Computed values

F6KLi5 in C2/m / HSE06 / energy of formation -2.90 eV per atom
N3ScZr2 in P-3m1 / HSE06 / energy of formation -1.95 eV per atom
TaNbAgCl12 in P1 / HSE06+D3(BJ) / energy of formation -1.20 eV per atom
YRhH6 in R-3m / LDA / energy of formation -0.57 eV per atom
HfNiTiW3 in R3m / WC (remark: doubtful: it includes the strain energy of another functional's geometry) / energy of formation -0.04 eV per atom
C6HfTa4V in P-3m1 / r²SCAN / energy of formation -0.78 eV per atom
Be5Pd in F-43m / HSE06 / energy of formation -0.36 eV per atom
Rb4SSe in P4/mmm / r²SCAN+D4 / energy of formation -1.24 eV per atom
AgNaS2Se2Tl2 in C2 / HSE06 / energy of formation -0.44 eV per atom
Ba2AlGa3O8 in P1 / HSE06 / energy of formation -2.53 eV per atom
Ca2Sb2Sr in P-3m1 / r²SCAN / energy of formation -1.25 eV per atom
Cl3OW in Cmcm / r²SCAN (remark: doubtful: it includes the strain energy of another functional's geometry) / energy of formation -1.27 eV per atom [experiment: Cl3OW (phase not stated): formation enthalpy = -694.1 kJ/mol (single crystal)]
MoPt in P4/nmm / MS-PBEl / energy of formation -0.25 eV per atom
As5GaSb4 in Cm / PET-MAD-S 1.6 (machine-learned potential) / energy of formation -0.02 eV per atom
SrMg2In2 in I4/mmm / optB86b-vdW / energy of formation -0.20 eV per atom
BiK3O9Ta2 in P-3m1 / WC (remark: doubtful: it includes the strain energy of another functional's geometry) / energy of formation -2.18 eV per atom
InGaSn2 in P4/mmm / PET-MAD-S 1.6 (machine-learned potential) / energy of formation 0.16 eV per atom
GaInN4SnZn in Pm / HSE06 / energy of formation -0.04 eV per atom
LaPO4 in I41/a / SevenNet-l3i5 (machine-learned potential) / energy of formation -2.99 eV per atom [experiment: LaPO4 (monoclinic, P21/c): formation enthalpy = -1912.5 kJ/mol, or -3.3036 eV/atom (298 K)]
AlPt3 in Pm-3m / vdW-DF-cx / energy of formation -0.69 eV per atom [experiment: AlPt3 (P4/mbm): formation enthalpy = -280 kJ/mol, or -0.7255 eV/atom (quoted from the de Boer 1988 and Pretorius 1991 compilations)]
CsF6LiSn in P312 / r²SCAN / energy of formation -2.98 eV per atom
CaCo2SiSn in I4mm / HSE06 / energy of formation -0.18 eV per atom
AuRbSe2 in P4/mbm / PBEsol / energy of formation -0.58 eV per atom
LaCoNiGa5 in Imm2 / BLYP / energy of formation -0.37 eV per atom